Computed values

| formula | symmetry | system | theory | remark | result | observed |
|---|---|---|---|---|---|---|
| rock-salt CsBr | No. 225 | (001) plane strained biaxially by -1.5% | GW (G0W0@LDA) | - | calculated band-gap energy 6.6 eV | unstrained CsBr (CsCl type, Pm-3m): band gap = 7.3 eV (mostly low-temperature values) |
| trigonal TiTa5Al2C4 | No. 156 | - | DFT-PBE | - | density of states within about 0.4 eV of the Fermi energy 0.276 states/eV per atom | - |
| orthorhombic TaWMo2P4 | No. 25 | (001) plane strained biaxially by -1.6% | DFT-PBE | - | density of states within about 0.2 eV of the Fermi energy 0.380 states/eV per atom; elastic strain energy 10.99 meV atom⁻¹; half-trace of the in-plane stress tensor (compression negative) -7.370 GPa | - |
| Hf2NbN2 | R3m | - | DFT-PBE | - | E_f -1.3 eV/atom | - |
| BiSbSTe2 | - | sheet, +1% biaxial strain in its plane | DFT-PBE | - | calculated minimum direct band gap 1.001 eV | - |
| NiCu2Hg | P4/mmm | - | PET-OMat-S (machine-learned potential) | - | average volume per atom 14 Å3/atom | - |
| orthorhombic Rb2AuVF8 | No. 71 | - | PBE+U | - | magnetic moment per atom 0.2 Bohr magnetons per atom | - |
| trigonal Mn3Co6Ga2Sn | No. 164 | lattice fixed to that of Mn3Co6Ga2Ge | DFT-PBE | - | density of states within about 0.4 eV of the Fermi energy 0.475 states/eV per atom; largest atomic spin magnetic moment 3.052 μ_B | - |
| tetragonal NbTiO4 | No. 123 | - | SCAN | - | magnetic moment per atom 0.2 Bohr magnetons per atom | - |
| cubic CaLaNi2O6 | No. 225 | - | DFT-PBEsol | - | average volume per atom 10 Å3/atom | - |
| LiBiO3 | R-3c | - | SevenNet-0+D3(BJ) (machine-learned potential) | - | single-crystal elastic constant C44 60.16 GPa | - |
| HfZrNb2O8 | Pmm2 | - | DFT-r2SCAN | doubtful: the average over energy may be far from the value at the Fermi level itself, and can even change the other way | density of states within about 0.4 eV of the Fermi energy 0.509 states/eV per atom | - |
| zircon (ZrSiO4) | - | (100) plane strained biaxially by +1.5% | SCAN | - | calculated minimum direct band gap 5.350 eV | - |
| Pb2SSe | R-3m | - | DFT-PBEsol | - | incompressibility 57 GPa | - |
| trigonal Te | - | under uniaxial strain of +2% in the [11-20] direction, other dimensions fixed | DFT-r2SCAN | - | calculated minimum direct band gap 0.157 eV | unstrained Te (P3121): band gap = 0.33 eV (298 K) |
| WMoSeTe3 | Pm | - | optB88-vdW | - | average volume per atom 26 Å3/atom | - |
| rhombohedral Ge2Si3 | No. 160 | - | MS2 | doubtful: it includes the strain energy of another functional's geometry | E_f 0.0 eV/atom | - |
| PbGe2C | P3m1 | - | DFT (LDA) | - | density of states within about 0.2 eV of the Fermi energy 0.459 states/eV per atom; mean Fermi speed 7.217 10⁵ m/s | - |
| HfZr5N6 | P-6m2 | -1.2% biaxial strain in the (11-20) plane | DFT-PBE | - | density of states within about 0.4 eV of the Fermi energy 0.257 states/eV per atom; elastic strain energy 6.322 meV atom⁻¹; half-trace of the in-plane stress tensor (compression negative) -6.862 GPa | - |
| tetragonal CuZn5O6 | No. 115 | - | SevenNet-l3i5 (machine-learned potential) | - | single-crystal elastic constant C44 49.98 GPa; Hill-averaged Poisson ratio 0.390; longitudinal acoustic velocity (polycrystalline average) 5.596 km s⁻¹; polycrystalline transverse sound velocity 2.376 km s⁻¹; elastic Debye temperature θ_D 346.4 K | - |
| trigonal WSiC2 | No. 156 | - | DFT-PBE | - | density of states within about 0.4 eV of the Fermi energy 0.328 states/eV per atom | - |
| hexagonal ZrC | No. 186 | - | MACE-MPA-0 (machine-learned potential) | - | E_f -0.3 eV/atom | ZrC (Fm-3m): formation enthalpy = -196.65 kJ/mol (298 K) |
| orthorhombic In3Ga | No. 65 | (100) plane strained biaxially by -4.5% | DFT-r2SCAN | - | average volume per atom 24 Å3/atom | - |
| Ge5Si | Imm2 | +1.5% biaxial strain in the (001) plane, other dimensions held | HSE06@PBE | - | calculated band-gap energy 0.7 eV | - |
| rhombohedral La3YO6 | No. 148 | biaxially strained by -3% in the (0001) plane, cell otherwise fixed | MACE-MPA-0 (machine-learned potential) | - | elastic strain energy 27.19 meV atom⁻¹; half-trace of the in-plane stress tensor (compression negative) -8.601 GPa | - |
| rock-salt InN | Fm-3m | - | LAK | - | calculated minimum direct band gap 1.301 eV | InN (P63mc): band gap = 0.7 eV (photoluminescence) |
| demicheleite-(Br) (BiSBr) | No. 62 | +1.5% axial strain in the [010] direction | PET-OMat-S+D3(BJ) (machine-learned potential) | - | average volume per atom 27 Å3/atom | unstrained BiSBr (Pnma): volume = 26.00 Å³/atom (diffraction) |
| monoclinic Li4GeCO6 | No. 5 | at 16 gigapascals | DFT-r2SCAN | - | average volume per atom 8 Å3/atom | - |
| orthorhombic KLaTi2O6 | No. 38 | - | SevenNet-0+D3(BJ) (machine-learned potential) | - | incompressibility 147 GPa | - |
| monoclinic LaPb2TaO6 | No. 12 | (001) plane strained biaxially by +1.2% | MACE-MPA-0 (machine-learned potential) | - | elastic strain energy 1.816 meV atom⁻¹; half-trace of the in-plane stress tensor (compression negative) 1.502 GPa | - |
| ThCr2Si2-type LaPd2As2 | - | - | DFT-r2SCAN | - | unit cell dimension a 4.329 Å; cell length c 10.45 Å; ρ 8.504 g cm⁻³; mean NN distance 2.691 Å; shortest As–neighbor distance in the first coordination shell 2.519 Å; longest As bond length in the first coordination shell 2.553 Å | - |
| monoclinic Li2N2S3O3 | No. 5 | - | DFT (LDA) | - | shortest Li–neighbor distance in the first coordination shell 1.991 Å | - |